Compound; Space group; System; lab value; Method; Remark; Highest phonon wavenumber at q = 0 (without LO–TO splitting) [cm^-1]
SbAlP2; R3m; -; -; PBE; without LO-TO splitting; 471
TiSiO4; F-43m; -; -; PBEsol; without LO-TO splitting; 1071
Ge2Sn; P-3m1; -; -; PBE; without LO-TO splitting; 240
ordered AgCl0.5I0.5; R-3m; -; -; PET-OMat-S (machine-learned potential); without LO-TO splitting; 139
2H-SnS2; P-3m1; +1.5% shear strain between [11-20] and [0001]; unstrained SnS2 (P-3m1): highest zone-centre phonon = 339 cm⁻¹ (single crystal, room-temperature far-infrared reflectivity); MACE-MPA-0+D3(BJ) (machine-learned potential); without LO-TO splitting; 320
TaNbP2; Pmma; -; -; PBEsol; without LO-TO splitting; 398
ZrTi2N3; I4/mmm; +1% biaxial strain in the (001) plane; -; PBEsol; without LO-TO splitting; 612
Pb2ZnS2Se; P3m1; -; -; PET-OMAD-S (machine-learned potential); without LO-TO splitting; 260